Calculations on TaAu3Zn2 in P4/mmm with r²SCAN+SOC yield a density of states within about 0.2 eV of the Fermi level of 0.333 states/eV per atom.
Calculations on AlAs in P42/mnm with DFT-r2SCAN yield a calculated band gap of 1.8 eV. Measurements on AlAs (F-43m) find a band gap of 2.15 eV (300 K).
Calculations on SnHf2SiO8 in Immm with SevenNet-l3i5 (machine-learned potential) yield a volume of 11 Å³/atom.
With PBEsol+DMFT, we obtain for BaSrCuO2Se in I4/mmm a largest lasting moment of a d shell in the paramagnet of 0.016 μB, a largest instantaneous moment of a d shell of 0.337 μB and a mass enhancement of the quasiparticles of 1.001.
Calculations on Al2Ga2Sb3P in Cmm2 with rev-vdW-DF2 yield an energy of mixing from Ga4Sb3P and Al4Sb3P in the P-43m structure of 3.542 meV/atom.
Calculations on MoGeO2 in C2/m with PBEsol+DMFT yield a calculated band gap of 0.0 eV.
Calculations on Zr2WV3 in R-3m (on the lattice of Zr2WMo3) with DFT-r2SCAN yield a calculated band gap of 0.0 eV.
Calculations on Ca2HfZrGe2O10 in P-1 with DFT-PBEsol (remark: doubtful: the cell's symmetry or starting geometry may have kept it from a lower structure) yield a highest zone-centre vibration of the computed cell of 842.9 cm⁻¹.
With DFT-r2SCAN, we obtain for ZnPtSn in F-43m an electron-phonon coupling constant λ of 0.487 and an electrons' mean free path at 300 K of 11.44 nm.
Calculations on Li3NbO4 in I4/mmm ((110) biaxial strain, ε = -1.5%) with DFT-r2SCAN yield a volume of 9 Å³/atom. In the lab, unstrained Li3NbO4 (C2/m) shows a volume of 9.48 Å³/atom (300 K, diffraction).
Calculations on hexagonal La2O3 in P-3m1 (+2.4% biaxial strain in the (10-10) plane) with DFT-PBEsol yield an energy relative to the unstrained cell of 6.207 meV/atom and a mean in-plane stress, positive in tension of 2.642 GPa.
Calculations on Mo2PtNi in P4/mmm with PET-OMat-S (machine-learned potential) yield a lowest optical phonon at the zone centre (negative if imaginary) of 117.4 cm⁻¹.
Calculations on MgLu2SiO6 in R-3 with WC yield a formation energy of -3.3 eV/atom.
Calculations on 1T-HfS2 ([11-20] axis strained by -4.5%, remaining dimensions unchanged) with HSE06+D3(BJ) yield a calculated smallest direct gap of 2.363 eV.
With DFT-PBEsol, we obtain for Mg2CoZn2Ag in C2/m a density of states within about 0.2 eV of the Fermi level of 0.436 states/eV per atom, a shear modulus (Hill average) of 48.19 GPa, a Young's modulus (Hill average) of 124.2 GPa, a Poisson's ratio (Hill average) of 0.288, a longitudinal speed of sound in a polycrystal of 5.110 km/s and a transverse speed of sound in a polycrystal of 2.787 km/s.
With SevenNet-l3i5 (machine-learned potential), we obtain for ordered CdS0.6Se0.4 in I-4m2 (+2% uniaxial deformation along [001]) (remark: without LO-TO splitting) a highest zone-center phonon of 260 cm-1.
With DFT-r2SCAN, we obtain for Ba2Cu3AgO4 in C2/m (at p = 4.5 GPa) a lowest optical phonon at the zone centre (negative if imaginary) of 18.56 cm⁻¹.
Calculations on WAl2 in Cmcm with DFT (LDA) yield a density of states within about 0.2 eV of the Fermi level of 0.269 states/eV per atom.
Calculations on Sc6AlGaSi4 in C2/m (ε_biax = +1.6% in the (001) plane, all other strains zero) with DFT-r2SCAN yield a lowest optical phonon at the zone centre (negative if imaginary) of 81.59 cm⁻¹.
Calculations on Na2HgBr3Cl in Cm with DFT (LDA) yield a volume of 27 Å³/atom.
Calculations on CdTa2O6 in Imm2 with r²SCAN+rVV10 yield a formation energy of -2.7 eV/atom.
Calculations on Mg3ZnSi2O8 in Cm with DFT-HSE06 yield a mean distance from Mg to its 4 nearest neighbours of 2.044 Å and a mean distance from Zn to its 4 nearest neighbours of 2.067 Å.
With DFT (LDA), we obtain for Ti2NbRh3 in P4/mmm a density of states within about 0.2 eV of the Fermi level of 1.024 states/eV per atom.
With DFT-r2SCAN, we obtain for TiGe3O8 in C2/m a calculated band gap of 2.2 eV.